Computed values

Calculations on epsilon-Ti$_2$N with WC yield a density of states within about 0.2 eV of the Fermi level of 0.487 states/eV per atom.
With r2SCAN+SOC, we obtain for La1 Pd2 (space group P6/mmm) (same cell size and shape as LaCu$_2$) a density of states within about 0.2 eV of the Fermi level of 0.637 states/eV per atom and a mean Fermi velocity of 4.053 10⁵ m/s.
With GGA-PBEsol, we obtain for Cu1 Zn1 (space group Pmma) (same cell size and shape as AlCu) a density of states within about 0.2 eV of the Fermi level of 0.297 states/eV per atom, a Drude plasma energy (mean over directions) of 9.097 eV and a resistivity times mean free path, ρλ (mean over directions) of 7.372 10⁻¹⁶ Ω m².
With GGA-PBEsol, we obtain for Ca1 Ir2 (space group Fd-3m) (same cell size and shape as SrIr$_2$) a density of states within about 0.2 eV of the Fermi level of 1.043 states/eV per atom.
Experimentally, Lu (P63/mmc) has a shear modulus of 27.1 GPa (hcp, 300 K), a Young's modulus of 68.6 GPa (hcp, 298 K), a C11 of 86.2 GPa (295 K, measured values compiled by Hearmon) and a C12 of 32 GPa (single crystal, ultrasonic). Calculations on Lu (space group P6$_3$/mmc) with GGA-PBEsol yield a density of states within about 0.2 eV of the Fermi level of 1.644 states/eV per atom, a mean Fermi velocity of 3.031 10⁵ m/s, a shear modulus (Hill average) of 35.40 GPa, a Young's modulus (Hill average) of 86.02 GPa, an elastic constant C11 of 99.35 GPa and an elastic constant C12 of 30.09 GPa.
Calculations on monteponite (CdO) (-1.5% (111) biaxial strain) with GGA-PBEsol (remark: doubtful) yield a density of states within about 0.2 eV of the Fermi level of 0.042 states/eV per atom.
Calculations on Au1 In2 (space group Fm-3m) with PBE+D3(BJ) yield a density of states within about 0.2 eV of the Fermi level of 0.347 states/eV per atom and a mean Fermi velocity of 11.48 10⁵ m/s.
Calculations on L11 PtCu (space group R-3m) (at 5 GPa) with r²SCAN (remark: doubtful) yield a density of states within about 0.2 eV of the Fermi level of 0.383 states/eV per atom and a Drude plasma energy (along c) of 5.128 eV.
Calculations on L12 YPt$_3$ with PBE+SOC yield a density of states within about 0.2 eV of the Fermi level of 0.717 states/eV per atom.
Experiment gives unstrained Rb (Im-3m) a plasma energy of 3.65 eV (from optical plasma edge, core polarisation neglected). Calculations on Rb (space group Im-3m) (+1.6% (001) biaxial strain) with GGA-PBEsol yield a density of states within about 0.2 eV of the Fermi level of 0.887 states/eV per atom, a mean Fermi velocity of 7.313 10⁵ m/s, a Drude plasma energy (mean over directions) of 3.805 eV, a Drude plasma energy (in the basal plane) of 3.802 eV, a Drude plasma energy (along c) of 3.810 eV and a resistivity times mean free path, ρλ (mean over directions) of 24.80 10⁻¹⁶ Ω m².
Calculations on Ti2CGe MAX phase (space group P63/mmc) (+3% biaxial strain in the (0001) plane) with GGA-PBE yield a density of states within about 0.2 eV of the Fermi level of 0.419 states/eV per atom.
With optB88-vdW, we obtain for Ag1 La1 Pb2 (space group P4/nmm) a density of states within about 0.2 eV of the Fermi level of 0.558 states/eV per atom.
With GGA-PBEsol, we obtain for WMo2 (space group I4/mmm) a density of states within about 0.2 eV of the Fermi level of 0.560 states/eV per atom, a mean Fermi velocity of 7.257 10⁵ m/s, a Drude plasma energy (mean over directions) of 8.166 eV, a Drude plasma energy (in the basal plane) of 8.169 eV, a Drude plasma energy (along c) of 8.159 eV and a resistivity times mean free path, ρλ (mean over directions) of 6.684 10⁻¹⁶ Ω m².
With GGA-PBE, we obtain for Au1 Ge1 Y1 (space group P6$_3$mc) (remark: doubtful) a density of states within about 0.2 eV of the Fermi level of 0.148 states/eV per atom.
With DFT-LDA, we obtain for Mo2GeSi (space group Fm-3m) (on the lattice of Ru2GeSi) a density of states within about 0.2 eV of the Fermi level of 1.004 states/eV per atom, a mean Fermi velocity of 4.874 10⁵ m/s and a largest spin moment on one atom of 0.000 μB.
With DFT-LDA, we obtain for Ni3Si (space group Pm-3m) (remark: doubtful) a density of states within about 0.2 eV of the Fermi level of 0.441 states/eV per atom.
With rev-vdW-DF2, we obtain for A15 V$_3$Sb (remark: doubtful) a density of states within about 0.2 eV of the Fermi level of 0.567 states/eV per atom.
With r²SCAN, we obtain for C2 Nb1 Ta2 V1 (space group P3m1) a density of states within about 0.2 eV of the Fermi level of 0.310 states/eV per atom, a shear modulus (Hill average) of 130.0 GPa, a Young's modulus (Hill average) of 332.2 GPa, an elastic constant C11 of 465.0 GPa, an elastic constant C12 of 152.7 GPa and an elastic constant C13 of 133.7 GPa.
Calculations on fcc Ca (space group Fm-3m) (at 2 GPa) with r²SCAN yield a density of states within about 0.2 eV of the Fermi level of 1.132 states/eV per atom, a mean Fermi velocity of 3.981 10⁵ m/s, a Drude plasma energy (mean over directions) of 4.351 eV and a resistivity times mean free path, ρλ (mean over directions) of 12.75 10⁻¹⁶ Ω m².
With GGA-PBEsol, we obtain for C1 N2 Zr3 (space group I4/mmm) a density of states within about 0.2 eV of the Fermi level of 0.270 states/eV per atom, a shear modulus (Hill average) of 174.6 GPa, a Young's modulus (Hill average) of 427.4 GPa, an elastic constant C11 of 483.2 GPa, an elastic constant C12 of 188.1 GPa and an elastic constant C13 of 110.7 GPa.
Calculations on Ag1 Al1 (space group P4/nmm) with r²SCAN yield a density of states within about 0.2 eV of the Fermi level of 0.364 states/eV per atom and a mean Fermi velocity of 9.036 10⁵ m/s.
Measurements on Ir (Fm-3m) find a shear modulus of 208.88 GPa (A1 (fcc)), a Young's modulus of 528 GPa (fcc), a C11 of 580 GPa (fcc, 298 K) and a C12 of 242 GPa (single crystal, 300 K). Calculations on Ir with r²SCAN yield a density of states within about 0.2 eV of the Fermi level of 0.888 states/eV per atom, a mean Fermi velocity of 8.115 10⁵ m/s, a shear modulus (Hill average) of 243.5 GPa, a Young's modulus (Hill average) of 601.2 GPa, an elastic constant C11 of 638.7 GPa and an elastic constant C12 of 247.0 GPa.
With GGA-PBE, we obtain for Ti2YN (space group P63/mmc) (on the lattice of Ti2InN) a density of states within about 0.2 eV of the Fermi level of 1.050 states/eV per atom.
With LDA (VWN), we obtain for AgCuSn2 (space group P-3m1) a density of states within about 0.2 eV of the Fermi level of 0.341 states/eV per atom and a mean Fermi velocity of 10.67 10⁵ m/s.